Computed values

GaInAsSb (P3m1, no. 156) / GGA-PBE / E_f: -0.19 eV/atom
NiSb (F-43m, no. 216) / GGA-PBE / E_f: 0.18 eV/atom [experiment: NiSb (P63/mmc): formation enthalpy -66 kJ/mol (298 K, thermochemical tables)]